At the PET-MAD-S 1.6 (machine-learned potential) level, MgPb$_{4}$Se$_{5}$ (#71) shows a mean atomic volume of 27.8 Å³ per atom.
According to rev-vdW-DF2, WVC2 (P31m) has a mean atomic volume of 10.5 Å³ per atom.
According to DFT-PBEsol, CaAg$_{2}$In (#225) (under 4.5 GPa pressure) has a mean atomic volume of 19.6 Å³ per atom.
At the DFT-PBEsol level, Sc3As2S (Immm) (at 15 GPa) shows a mean atomic volume of 16.7 Å³ per atom.
According to DFT-r2SCAN, YSc$_{2}$Rh$_{3}$Ni$_{6}$ (#12) has a mean atomic volume of 13.8 Å³ per atom.
According to rSCAN, greenockite (CdS) (+1.5% [1$\bar{1}$00] uniaxial strain) has a mean atomic volume of 25.5 Å³ per atom. When unstrained CdS (P63mc) is measured, the volume is 25.12 Å³/atom (diffraction).
At the DFT-r2SCAN level, MgLa$_{2}$Zn (#123) shows a mean atomic volume of 28.9 Å³ per atom.
According to r2SCAN-L, Cs$_{2}$LiAlCl$_{6}$ (#164) has a mean atomic volume of 26.4 Å³ per atom.
At the DFT (LDA) level, Sc2IrCo (Fm-3m) shows a mean atomic volume of 15.0 Å³ per atom.
At the r2SCAN+D3(BJ) level, Hf$_{2}$GeS$_{4}$Se$_{2}$ (#8) (-1.5% [010] uniaxial strain) shows a mean atomic volume of 23.1 Å³ per atom.
According to DFT-PBEsol, K$_{2}$TeBr$_{4}$I$_{2}$ (#87) (-1.5% isotropic strain within the (001) plane) has a mean atomic volume of 35.0 Å³ per atom.
According to DFT-r2SCAN, β1-Cu$_{3}$Al (#225) (+2% isotropic strain within the (111) plane) has a mean atomic volume of 12.5 Å³ per atom.
According to rev-vdW-DF2, YCo$_{2}$SiAs (#107) has a mean atomic volume of 15.0 Å³ per atom.
According to SCAN, TaW$_{2}$MoN$_{4}$ (#25) has a mean atomic volume of 10.2 Å³ per atom.
At the MACE-MPA-0+D3(BJ) (machine-learned potential) level, bcc SF$_{6}$ (under 2 GPa pressure) shows a mean atomic volume of 13.2 Å³ per atom. Experimentally, SF6 (C2/m) at ambient pressure has a volume of 12.64 Å³/atom (diffraction).
At the HSE12+SOC level, aluminum indium tungsten oxide (AlInWO₆) (P312) shows a mean atomic volume of 10.4 Å³ per atom.
At the DFT-r2SCAN level, ZrSe (#129) shows a mean atomic volume of 20.9 Å³ per atom.
At the vdW-DF3-opt2 level, LaYSeS (R3m) shows a mean atomic volume of 24.2 Å³ per atom.
At the r2SCAN+D3(BJ) level, Sn$_{2}$S$_{3}$Te (#164) (+0.5% isotropic strain within the (0001) plane) shows a mean atomic volume of 25.8 Å³ per atom.
At the r2SCAN+D4 level, RbCl$_{2}$ (#139) shows a mean atomic volume of 34.4 Å³ per atom.
At the AM05 level, Mg$_{3}$ZnO$_{4}$ (#65) (under 4 GPa pressure) shows a mean atomic volume of 9.3 Å³ per atom.
At the r2SCAN+D3(BJ) level, BiScO$_{3}$ (#148) shows a mean atomic volume of 13.6 Å³ per atom. When BiScO3 (C2) is measured, the volume is 13.73 Å³/atom (diffraction).
At the DFT-r2SCAN level, Pb$_{2}$HfGeN$_{4}$ (#8) shows a mean atomic volume of 16.3 Å³ per atom.
According to WC, cubic BaFeO3 (Pm-3m) (at 3 GPa) has a mean atomic volume of 11.7 Å³ per atom. Experimentally, BaFeO3 (R3m) at ambient pressure has a volume of 13.08 Å³/atom (293 K, diffraction).
At the MACE-MPA-0 (machine-learned potential) level, BaGaPO (#156) shows a mean atomic volume of 21.9 Å³ per atom.
According to MACE-MPA-0+D3(BJ) (machine-learned potential), MgCd$_{2}$WO$_{6}$ (#146) has a mean atomic volume of 11.9 Å³ per atom.
According to SevenNet-0 (machine-learned potential), CaAu2Si2 (Fmmm) has a mean atomic volume of 19.4 Å³ per atom. Measurements on CaAu2Si2 (I4/mmm) find a volume of 18.70 Å³/atom (diffraction).
At the MACE-MPA-0 (machine-learned potential) level, Ba$_{4}$SeS$_{2}$Te (#47) shows a mean atomic volume of 37.3 Å³ per atom.
According to DFT-PBEsol, Ir$_{2}$AgAuSn$_{8}$ (#139) has a mean atomic volume of 22.9 Å³ per atom.
According to GFN1-xTB (tight binding), hcp Ru (P63/mmc) (+1.5% uniaxial strain along [11-20]) has a mean atomic volume of 14.2 Å³ per atom. Experiment gives unstrained Ru (P63/mmc) a volume of 13.55 Å³/atom (diffraction).
According to DFT-HSE06, Hg$_{5}$S$_{3}$SeTe (#160) has a mean atomic volume of 28.4 Å³ per atom.
According to DFT-r2SCAN, ZrCdNAs (#166) has a mean atomic volume of 17.8 Å³ per atom.